* Ba1 La1 S1 Te1 (C2/m): HSE polycrystalline longitudinal sound velocity 3.978 km s⁻¹, polycrystalline transverse sound velocity 2.254 km s⁻¹, Debye temperature from elastic constants 233.2 K
* ordered CdSn0.5Ge0.5As2 (I-42m): PET-MAD-S 1.6 (machine-learned potential) volume per atom 26.8 Å³ per atom
* Ni5Ag3 (Cmmm), on the lattice of Pd5Ag3: r²SCAN (remark: doubtful: the run may have ended in a false, metastable or unconverged electronic or spin state) density of electronic states g(E) within roughly 0.2 eV on either side of the Fermi level 1.113 states/eV per atom, highest spin magnetic moment among all atomic sites 0.779 μ_B
* Li4NCl (R-3m), -0.5% biaxial strain in the (0001) plane: rev-vdW-DF2 strain-induced change in total energy 0.214 meV atom⁻¹, direction-averaged in-plane stress σ_ip (positive for tension) -0.537 GPa
* Ag4 Ca1 Sb2 (R-3m): GGA-PBEsol ρ_calc 7.958 g/cm³, avg. NN distance r_NN 2.846 angstrom, lattice parameter along the a axis 4.656 angstrom, unit-cell edge length c 23.84 angstrom, average distance from the Ca site to its 14 nearest neighbors 3.405 angstrom
* 15R-SiC (R3m), at 10 GPa: GGA-PBEsol calculated smallest direct gap 3.158 eV [lab value: SiC (cubic, F-43m) at ambient pressure: smallest direct gap 6.0 eV (300 K)]
* InGaPAs (R3m), -4.5% biaxial strain in the (0001) plane: GGA-PBEsol volume per atom 22.5 Å³ per atom
* ordered In0.75Al0.25As0.75Sb0.25 (R3m): MS0 volume per atom 28.7 Å³ per atom
* B1 Pt3 Zr1 (Pm-3m): GAM softest optical mode frequency at q = 0 (negative if unstable) -42.69 cm-1
* Co2 Cu1 Ti2 (Immm): PET-OMat-S (machine-learned potential) volume per atom 13.4 Å³ per atom
* Y2RhNi (P4/mmm): HSE softest optical mode frequency at q = 0 (negative if unstable) 80.77 cm-1
* Cd3 Mg3 Se5 Te1 (P3m1): PBEsol+SOC (remark: doubtful: it includes the strain energy of another functional's geometry) ΔE_f -0.84 eV per atom
* MAX-phase Nb2GeC: optB88-vdW density of electronic states g(E) within roughly 0.2 eV on either side of the Fermi level 0.392 states/eV per atom
* ordered Mg0.5Cd0.5Se (P-4m2): TASK calculated smallest direct gap 2.999 eV
* SrNb2Si2C (P4/mmm): HSE stiffness matrix element C33 220.1 GPa, stiffness matrix element C44 83.09 GPa, ν_VRH 0.249, polycrystalline longitudinal sound velocity 6.897 km s⁻¹, polycrystalline transverse sound velocity 3.986 km s⁻¹, Debye temperature from elastic constants 504.3 K
* Mg2CuGaSe4 (I-42m): GW (G0W0 from HSE06) calculated VBM–CBM gap 2.45 eV
* Ag3 As11 (Cm): DSH calculated smallest direct gap 1.240 eV
* Li1 O4 P1 Zn1 (I-4): optB88-vdW+U volume per atom 11.6 Å³ per atom [lab value: Li1 O4 P1 Zn1 (Cc): volume 11.97 Å³/atom (diffraction)]
* ordered KBa0.5Sr0.5Sb (P-4m2): GGA-PBEsol calculated VBM–CBM gap 1.04 eV
* Ge1 S2 (I-42d), (110) plane strained biaxially by +2.4%, remaining dimensions unchanged: mBJ calculated VBM–CBM gap 3.63 eV [lab value: unstrained Ge1 S2 (phase not stated): band gap 3.4 eV]
* Al2 O3 S3 Si2 (P1): HSE ΔE_f -1.72 eV per atom
* Cd2Mg4SOTe4 (C2): AK13 average ε_∞ 4.785, polarization-averaged long-wavelength refractive index 2.188
* zinc-blende InSb (F-43m): HSE (remark: doubtful: the gap is so narrow that the bands may be crossed or inverted) calculated VBM–CBM gap 0.11 eV [lab value: band gap 0.17 eV (ZnS type, 298 K)]
* ordered TiS0.5Se1.5 (P-3m1): vdW-DF-cx calculated VBM–CBM gap 0.00 eV
* In3AlN2SbP (Cm): PET-OMAD-S (machine-learned potential) ΔE_f -0.01 eV per atom
* C1 Ge4 Si1 (P3m1), uniaxially strained by +2.25% along [1-100]: LDA density of electronic states g(E) within roughly 0.2 eV on either side of the Fermi level 0.086 states/eV per atom, strain-induced change in total energy 3.915 meV atom⁻¹, tension-positive uniaxial stress 3.139 GPa
* CsRbNaAlH6 (F-43m), +1% biaxial strain in the (001) plane: r²SCAN volume per atom 15.2 Å³ per atom
* Cu2 Ni1 Sc3 (Cmmm), external pressure of 2 GPa: GGA-PBEsol (remark: without LO-TO splitting) highest Γ-point phonon frequency 247 cm-1
* ordered Cs0.5Rb0.5Al0.5In0.5O2 (P2/m): SevenNet-0 (machine-learned potential) (remark: without LO-TO splitting) highest Γ-point phonon frequency 485 cm-1
* ordered In0.5Al0.25Ga0.25S0.25Se0.75 (Cm): HSE06+D3 calculated VBM–CBM gap 1.96 eV
* double perovskite Ba2ScSbO6, biaxial ε_∥ = +1.5%, (001) plane: N12 volume per atom 13.9 Å³ per atom
* LaCeIr2Ga6 (Amm2): r²SCAN average distance from Ce to its 16 nearest neighbors 3.335 angstrom